Simulation summary

Crystal  Space group  experimental value  Method  Result
zinc-blende HgTe  -  band gap = 0 eV (a semimetal, at an unstated temperature)  PBE0  calculated band gap 0.41 eV
tetragonal Pb₂CsBr₅  -  bulk modulus = 11.5 GPa (tetragonal layered, high-pressure diffraction)  vdW-DF-cx  bulk modulus 17 GPa
Be  P6₃/mmc, no. 194  C33 = 336 GPa (hcp, single crystal, 298 K), C44 = 163 GPa (hexagonal, single crystal, 298 K, adiabatic), C66 = 135.3 GPa (hexagonal)  revTPSS  elastic constant C33 388 GPa; elastic constant C44 169 GPa; elastic constant C66 145 GPa
ZrB₁₂  Fm3̄m, no. 225  C11 = 443 GPa (low-temperature measurement), C12 = 129 GPa (low-temperature measurement)  MS2  isotropic shear modulus 228 GPa; isotropic Young's modulus 522 GPa; isotropic Poisson's ratio 0.147; elastic constant C11 478 GPa; elastic constant C12 131 GPa; elastic constant C13 131 GPa
spinel Cr₂MnS₄  Fd3̄m, no. 227  a = 10.05 Å (spinel structure)  revPBE  lattice constant a 10.164 Å
chalcopyrite SnCdAs₂  -  -  optB88-vdW  elastic constant C33 66.3 GPa; elastic constant C44 30.3 GPa; elastic constant C66 29.5 GPa
Nb₂K₃AsSe₁₁  Cc, no. 9  -  revTPSS  calculated least direct gap 1.35 eV
Magnéli phase V₅O₉  -  formation enthalpy = -3380.4 kJ/mol (298 K)  rVV10  formation energy -2.55 eV/atom